We ran HSE06 hybrid DFT on a (100)-oriented surface of CuZrP$_{2}$ (copper zirconium phosphide) (P4/nmm) (8.9 Å film) and found that its calculated VBM–CBM gap is 0.00 eV. We ran r2SCAN+rVV10 on Pd substituting for Zr in 1T-ZrTe2 (P-3m1) (1 in 9) and found that its cell length a is 3.966 Å, its c lattice constant is 6.741 Å, its average distance from the impurity site to the 6 nearest atoms is 2.774 Å and its volumetric strain based on volume per atom is -0.732 %. We ran DFT (PBEsol) on the Sc-Ag-Ga compound ScAgGa (Immm) and found that its calculated VBM–CBM gap is 0.00 eV. We ran r2SCAN meta-GGA on Pt3AgGa2 (P4/mmm) and found that its enthalpy of formation is -0.46 eV per atom. We ran HSE06 hybrid DFT on Hf on the Y site in YWB$_{4}$ (yttrium tungsten boride) (Pbam) (1 in 8) and found that its calculated occupied-unoccupied gap is 0.000 eV. We ran r2SCAN meta-GGA on a neutral Na self-interstitial in Rb$_{3}$NaRu$_{2}$O$_{8}$ (rubidium sodium ruthenium oxide) (P$\bar{3}$m1) (28-atom cell) and found that its cell spin magnetic moment is 7 μB and its highest spin moment of any atom is 0.905 μB. When a neutral H interstitial in MnV2ZrO6 (R3) (40-atom cell) is calculated with HSE06 hybrid DFT, the calculated occupied-unoccupied gap is 0.904 eV, the cell spin magnetic moment is 3 μB and the highest spin moment of any atom is 4.330 μB. We ran r2SCAN meta-GGA on the Rh-Cu compound Rh$_{3}$Cu$_{7}$ (C2/m) and found that its smallest interatomic separation is 2.554 Å. We ran DFT (PBEsol) on a (10$\bar{1}$0)-oriented surface of ZrNi$_{2}$Si (zirconium nickel silicide) (P6$_{3}$/mmc) (6.8 Å film) and found that its surface energy per unit area is 2.82 J/m^2. We ran r2SCAN meta-GGA on monoclinic ordered MoS0.5Se0.5Te (Cm) (remark: doubtful: it includes the strain energy of another functional's geometry) and found that its enthalpy of formation is -0.56 eV per atom. We ran r2SCAN meta-GGA on Sc$_{2}$ZrN$_{3}$ (scandium zirconium nitride) (P$\bar{3}$m1) and found that its cell length a is 3.201 Å and its c lattice constant is 7.841 Å. We ran r2SCAN meta-GGA on the Pt-Cu-Al compound PtCuAl$_{6}$ (P4/mmm) and found that its mean density of states in a window of roughly ±0.4 eV centred on E$_{F}$ is 0.336 states/eV per atom. When the Ag-Rh-Ni-Pt compound AgRh$_{3}$Ni$_{4}$Pt (Cm) is calculated with PET-OMat-S (machine-learned potential), the v$_{t}$ (polycrystal) is 2.507 km/s and the Debye temperature derived from elastic moduli is 352.5 K. When the (11-20) surface of CeTi2O6 (P-31m) (10.1 Å film) is calculated with DFT (PBEsol), the IP is 7.07 eV. When a (11$\bar{2}$0)-oriented surface of Ni-Cu-Al compound Ni$_{2}$Cu$_{2}$Al$_{3}$ (R3m) (5.4 Å film) is calculated with DFT (PBEsol), the vacuum work function is 4.41 eV. We ran r2SCAN meta-GGA on Sc3In2GaN6 (Pm) and found that its cell length a is 4.539 Å, its length of lattice vector b is 4.535 Å and its c lattice constant is 7.110 Å. When the neutral Mg vacancy (site 1 of 2) in Mg$_{2}$CdZn$_{4}$O$_{7}$ (magnesium cadmium zinc oxide) (Cm) (28-atom cell) is calculated with HSE06 hybrid DFT, the calculated occupied-unoccupied gap is 0.323 eV, the cell spin magnetic moment is 2 μB and the highest spin moment of any atom is 0.539 μB. We ran HSE06 hybrid DFT on Ge substituting for Sn in PdAgSn4 (P4/mmm) (1 in 16) and found that its mean density of states in a window of roughly ±0.4 eV centred on E$_{F}$ is 0.409 states/eV per atom. When a (100)-oriented surface of LaPdGa$_{2}$Si (lanthanum palladium gallium silicide) (Imm2) (4.2 Å film) is calculated with r2SCAN meta-GGA, the average distance from each atom to its closest neighbor is 2.572 Å, the vertical distance between the film's topmost and bottommost nuclei is 2.312 Å and the smallest interatomic separation is 2.403 Å. We ran HSE06 hybrid DFT on Sc$_{3}$HfC$_{2}$Sb$_{2}$ (P3m1) (remark: doubtful: it includes the strain energy of another functional's geometry) and found that its enthalpy of formation is -0.88 eV per atom. We ran DFT-LDA on a neutral In antisite on the Pd site (site 3 of 5) in Zr-Pd-In compound ZrPd$_{14}$In (P4/mmm) (32-atom cell) and found that its mean density of states in a window of roughly ±0.4 eV centred on E$_{F}$ is 0.963 states/eV per atom. When a (110)-oriented surface of Ti-Ni-Al compound TiNiAl$_{2}$ (P4/mmm) (4.0 Å film) is calculated with HSE06 hybrid DFT (remark: doubtful: it includes the strain energy of another functional's geometry), the surface energy per unit area is 1.70 J/m^2. We ran HSE06 hybrid DFT on Ta2W2Ir (I4/mmm) and found that its calculated VBM–CBM gap is 0.00 eV. We ran vdW-DF-C09 on a (101)-oriented surface of ReCr$_{2}$O$_{6}$ (rhenium chromium oxide) (P4$_{2}$/mnm) (8.0 Å film) and found that its electron affinity χ is 4.24 eV. We ran DFT (PBEsol) on the Fe-Sn compound Fe$_{3}$Sn (Fm$\bar{3}$m) and found that its C$_{44}$ is 114.7 GPa, its highest spin moment of any atom is 2.555 μB and its Poisson's ratio ν$_{H}$ in the Hill approximation is 0.367. In experiments on Fe3Sn (P63/mmc), the ordered moment is 2.27 μB (single crystal, for Fe, 2 K, SQUID saturation magnetisation per Fe). We ran r2SCAN meta-GGA on a neutral Hg-on-Te antisite (next to 2 Cd and 2 Hg) in BeCd2HgTe4 (Pmm2) (32-atom cell) and found that its calculated largest spacing between adjacent energy levels near the Fermi level is 0.847 eV and its calculated occupied-unoccupied gap is 0.847 eV. When the Zr-Ni-Cu-Al compound Zr$_{3}$NiCu$_{2}$Al$_{3}$ (P$\bar{6}$2m) is calculated with PBEsol+DMFT, the maximum long-time d-shell magnetic moment in the paramagnetic phase is 0.022 μB, the maximum short-time (τ = 0) d-shell moment is 1.000 μB and the quasiparticle mass enhancement factor m*/m$_{b}$ is 1.015. When FrRb$_{4}$H$_{5}$ (francium rubidium hydride) (Immm) is calculated with DFT (PBEsol), the calculated VBM–CBM gap is 2.32 eV. When Cd on the Pd site in Sr$_{2}$PdNiAs$_{4}$ (strontium palladium nickel arsenide) (Pm) (1 in 4) is calculated with MS-PBEl (remark: doubtful: it includes the strain energy of another functional's geometry), the substitution energy is 1.55 eV. We ran MACE-MPA-0 (machine-learned potential) on RbSn$_{2}$Cl$_{5}$ (rubidium tin chloride) (I4/mcm) and found that its enthalpy of formation is -1.40 eV per atom. We ran OFR2 on a (110)-oriented surface of La-Y-Rh-Cu compound LaYRhCu (F$\bar{4}$3m) (12.3 Å film) and found that its vacuum work function is 2.83 eV. We ran DFT-LDA on a (110)-oriented surface of Ba-Cu-Sn compound BaCuSn (C2/m) (8.3 Å film) and found that its surface energy per unit area is 1.08 J/m^2.